Computed values

- monoclinic Fe1 Na1 O8 S2 (C2/m, monoclinic), neutral S vacancy (V<sub>S</sub>), relative to the pure elements, supercell of 36 atoms: DFT (r2SCAN) (remark: not the ground state) formation energy 8.6 eV
- MgCo (Fd-3m), neutral N interstitial, 24-atom cell: hybrid DFT (HSE06) average DOS within approximately ±0.4 eV of the Fermi level 0.276 states/eV per atom, spin polarization near the Fermi level -8.45 %, largest local spin magnetic moment μ<sub>spin</sub> 2.158 μ_B
- monoclinic Rb1 Se2 Ti1 (C2/c, monoclinic), (001) slab, 11.0 Å thin film: HSE03 (remark: doubtful: it includes the strain energy of another functional's geometry) surface energy per unit area 0.6 J/m²
- orthorhombic Cu1 Mo5 Nb6 (Immm, orthorhombic), (001) slab, 20.2 Å thin film: DFT-PBEsol work function φ 4.8 eV
- Ru4Ir (R-3m), neutral N interstitial, 35-atom cell: DFT-PBEsol average DOS within approximately ±0.4 eV of the Fermi level 0.919 states/eV per atom
- trigonal Ca6 Ge1 Pd2 (P31m, trigonal), substitutional Pt impurity at the Pd site (Pt<sub>Pd</sub>), 1/6 substitution: DFT-PBEsol average DOS within approximately ±0.4 eV of the Fermi level 0.606 states/eV per atom
- Ag1 Cu1 La1 Y1, thin film exposing the (110) face, approximately 8 Å thick: DFT-PBEsol work function φ 3.2 eV
- orthorhombic As1 Ir1 Te1 (Pmn2<sub>1</sub>, orthorhombic), (100) slab, 17.7 Å thin film: TM work function φ 4.8 eV
- tetragonal Fe1 Ni1 Pt2 (I-4m2, tetragonal), (100) slab, 9.3 Å thin film: DFT-PBEsol average DOS within approximately ±0.2 eV of the Fermi level 1.114 states/eV per atom, spin polarization near the Fermi level -44.38 %, largest local spin magnetic moment μ<sub>spin</sub> 3.201 μ_B
- trigonal As3 Ga3 In1 P1 (P3m1, trigonal), substitutional Te impurity at the P site (Te<sub>P</sub>), 1/4 substitution: DFT-PBEsol (remark: doubtful) energy of substitution 0.5 eV
- rhombohedral Ba1 Ga2 Ir1 (R-3m, rhombohedral), (11-20) slab, 12.8 Å thin film: hybrid DFT (HSE06) average DOS within approximately ±0.2 eV of the Fermi level 0.443 states/eV per atom
- tetragonal O6 V2 W1 (P4<sub>2</sub>/mnm, tetragonal): LDA+U largest local spin magnetic moment μ<sub>spin</sub> 1.750 μ_B [expt.: ordered moment 0.9 μB (for V, neutron powder diffraction)]
- Ba3Cr2O8 (R-3m), Fe substituting for Cr, 1 in 4: DFT-PBEsol cell parameter a 5.689 Å, cell parameter along the c axis 21.20 Å, average bond length at the dopant site (4 nearest neighbors) 1.757 Å, ΔV/V (per-atom volumes) 0.293 %
- tetragonal Al1 Nb1 Pd2 (P4/mmm, tetragonal), substitutional Hg impurity at the Al site (Hg<sub>Al</sub>), 1/8 substitution: DFT (r2SCAN) (remark: doubtful: the average over energy may be far from the value at the Fermi level itself, and can even change the other way) average DOS within approximately ±0.4 eV of the Fermi level 0.585 states/eV per atom
- cubic Al1 Mg4 Nb1 O8 (F-43m, cubic), neutral Mg vacancy (V<sub>Mg</sub>), supercell of 56 atoms: r2SCAN+rVV10 total magnetic moment per cell 2 μ_B, largest local spin magnetic moment μ<sub>spin</sub> 0.482 μ_B
- trigonal Ag2 Co1 Cu1 (P3m1, trigonal): DFT (LDA) (remark: doubtful: it includes the strain energy of another functional's geometry) E<sub>f</sub> 0.2 eV/atom
- As1 S6 Sb3, neutral As on the Sb site (As<sub>Sb</sub>) (3-fold site) in a sheet, supercell of 40 atoms: DFT (r2SCAN) (remark: doubtful) ionization energy 5.6 eV
- tetragonal O1 Sb2 Sr4 (I4mm, tetragonal), (100) slab, 7.4 Å thin film: DFT (r2SCAN) work function φ 3.1 eV
- trigonal Hf3 Se4 Te4 Ti1 (P3m1, trigonal), substitutional Bi impurity at the Se site (Bi<sub>Se</sub>) (site 3 of 4), 1/12 substitution: OFR2 (remark: doubtful: it includes the strain energy of another functional's geometry) energy of substitution 2.8 eV
- Mg3Zn4Se7 (R3m), Bi substituting for Se (site 7 of 7), 1 in 21: TASK total magnetic moment per cell 1.025 μ_B, largest local spin magnetic moment μ<sub>spin</sub> 0.382 μ_B
- NaLiTe (Pnma): GAM E<sub>f</sub> -0.7 eV/atom
- triclinic Ba2 O6 S1 Si2 Zn1 (P1, triclinic), dopant pair: middle: DD-r2SCANH computed widest DOS gap near the Fermi level E<sub>F</sub> 6.286 eV, computed E<sub>LUMO</sub> − E<sub>HOMO</sub> 6.286 eV
- tetragonal Ag1 O2 Sr1 (P4/mmm, tetragonal): optB88-vdW average DOS within approximately ±0.4 eV of the Fermi level 0.151 states/eV per atom
- monoclinic Cl1 Cu1 Se2 (P2<sub>1</sub>/c, monoclinic), ultrathin sheet, 3L: r2SCAN+D3(BJ) mean nearest-neighbor separation 2.284 Å, height difference Δz between the highest and lowest atoms 13.00 Å, mean interlayer distance 5.076 Å